Simulation summary

Calculations on Ge1 H2 I1 Si4 in C2/m, no. 12 with r²SCAN+rVV10 yield an average volume per atom of 22 A^3/atom.
With OFR2, we obtain for Al1 Ge3 Pt4 in Pmn2_1, no. 31 an average volume per atom of 16 A^3/atom.
With DFT-r2SCAN, we obtain for YRhSn in P-62m a net magnetization of 0.0 μ_B/atom.
Calculations on NiGa2O4 in P4122 with DFT-HSE06 yield a ΔHf of -1.9 eV atom⁻¹.
Calculations on Ga23Sn2As11P12 in P3m1 with DFT-HSE06 yield an average volume per atom of 22 A^3/atom.
Calculations on Li15FeO7N in Cm with DFT-r2SCAN yield a ΔHf of -1.6 eV atom⁻¹.
With DFT-r2SCAN, we obtain for Co2 Hf2 Hg2 Ti1 in I4/mmm, no. 139 a calculated energy band gap of 0.0 eV.
Calculations on Ca9 In2 O12 in P-1, no. 2 with DFT-r2SCAN yield a ΔHf of -2.9 eV atom⁻¹.
Calculations on the (10-11) surface of alpha-Zr in P63/mmc with DFT-r2SCAN yield a work function of 3.8 eV. As measured, Zr (P63/mmc) has a work function of 4.05 eV (photoelectric measurement).
With r²SCAN+rVV10, we obtain for the (211) face of Ag2 Cl4 Mg1 in Fd-3m, no. 227 a VBM depth below vacuum of 6.6 eV.
With DFT-r2SCAN, we obtain for the (10-1) face of C4 Hf1 Lu1 Nb1 Ta1 in P2/m, no. 10 a specific surface energy of 1.6 J/m2.
Calculations on the (403) surface of Hf2ZrTa2FeOs6Ir3Al5 in P1 (no spin) with DFT-r2SCAN (remark: may be polar) yield a specific surface energy of 2.8 J/m2.